Computed values

Calculations on wurtzite CuCl (P63mc) with DFT-PBE yield a volume of 20 Å³ per atom. In the lab, it shows a volume of 21.25 Å³/atom (diffraction). With HSE06@PBE, we obtain for the (110) surface of chalcopyrite MgSnAs2 (I-42d) (8.6 Å film) a calculated band gap of 1.5 eV. With PBE0@PBE, we obtain for the (11-20) surface plane of LiNbO3-type lithium metatantalate (film thickness 10.3 Å) a calculated smallest direct gap of 6.005 eV. When bulk LiTaO3 (R3c) is measured, the smallest direct gap is 4.9 eV (298 K). With PW91, we obtain for the (100) surface plane of Zr6CN5 (C2/m, monoclinic) (film thickness 9.7 Å) a work function of 2.2 eV. Calculations on the (001) surface plane of anatase-type zirconium(IV) oxide (film thickness 8.1 Å) with DFT (LDA) yield a calculated smallest direct gap of 3.189 eV. In experiments on bulk ZrO2 (monoclinic, P21/c), the smallest direct gap is 5.3 eV (electron energy loss spectroscopy). Calculations on a neutral Ta antisite on the Nb site (TaNb) in TaNb2CN2 (Immm, orthorhombic) (30 atoms per supercell, pure elements as reference) with DFT-PBE (remark: doubtful: the cells may differ in a second way, such as a distortion that only some of them made, so their differences needn't come from the stated change) yield a defect formation energy of 0.1 eV. Calculations on a neutral Si antisite on the Ge site (SiGe) (site 2 of 2) in SnGeSiN4 (Pm, monoclinic) (28 atoms per supercell, pure elements as reference) with DFT-r2SCAN yield a defect formation energy of -2.5 eV. With DFT-PBEsol, we obtain for rutile molybdenum(IV) oxide (P42/mnm, tetragonal) a net moment of 0.7 μB per atom. With PBE+D3(BJ), we obtain for Ta incorporated on the W sublattice (TaW) (site 1 of 2) in ordered W0.75Mo0.25S2 (P-6m2, hexagonal) (with 11.1% tantalum) (remark: doubtful) a net spin moment of the cell of 0.121 μB and a largest spin moment on one atom of 0.020 μB. Calculations on the (100) surface plane of YAl3N4 (C2/m, monoclinic) (film thickness 14.8 Å) with DFT-PBEsol yield an electron affinity of 2.6 eV. Calculations on Sb incorporated on the Ni sublattice (SbNi) in rock-salt nickelous oxide (1/16 substitution) with DFT-PBE (remark: not the ground state) yield a density of states within about 0.4 eV of the Fermi level of 0.498 states/eV per atom, a spin polarisation near the Fermi level of -53.51 %, a net spin moment of the cell of 26.74 μB and a largest spin moment on one atom of 1.503 μB. Calculations on the (111) surface of VPt3 (Pm-3m) (4.5 Å film) with revPBE yield a density of states within about 0.2 eV of the Fermi level of 0.948 states/eV per atom, a spin polarisation near the Fermi level of 21.97 % and a largest spin moment on one atom of 0.267 μB.